Computed values

PET-OMAD-S (machine-learned potential) run on MgSc2HfN4 (P2/m), +1% uniaxial strain along [100] (remark: without LO-TO splitting) finished: maximum zone-center phonon frequency (no LO-TO splitting) = 679 1/cm
SevenNet-l3i5 (machine-learned potential) run on CoV (Cmmm, orthorhombic) (remark: doubtful: it relaxed to a cell whose proportions differ from the given one's by over 8%; without LO-TO splitting) finished: maximum zone-center phonon frequency (no LO-TO splitting) = 424 1/cm
AM05 run on gamma′-GaNi3 (remark: without LO-TO splitting) finished: maximum zone-center phonon frequency (no LO-TO splitting) = 289 1/cm
DFT-PBEsol run on AuI2Na (P63/mmc, hexagonal) (remark: without LO-TO splitting) finished: maximum zone-center phonon frequency (no LO-TO splitting) = 212 1/cm
rVV10 run on PdSe2 (P21/c, monoclinic), -2% biaxial strain in the (001) plane (remark: without LO-TO splitting) finished: maximum zone-center phonon frequency (no LO-TO splitting) = 233 1/cm; vs experiment: unstrained PdSe2 (orthorhombic puckered pentagonal layered, Pbca): highest zone-centre phonon = 271.5 cm⁻¹ (300 K, Raman)
DFT-PBEsol run on CdO5SiSn (C2/c, monoclinic), -1.6% uniaxial strain along [001] (remark: without LO-TO splitting) finished: maximum zone-center phonon frequency (no LO-TO splitting) = 930 1/cm
DFT-r2SCAN run on alpha′-CoFe, -2.4% biaxial strain in the (110) plane (remark: without LO-TO splitting) finished: maximum zone-center phonon frequency (no LO-TO splitting) = 313 1/cm
DFT-r2SCAN run on PbV3 (Cmcm, orthorhombic) (remark: without LO-TO splitting) finished: maximum zone-center phonon frequency (no LO-TO splitting) = 285 1/cm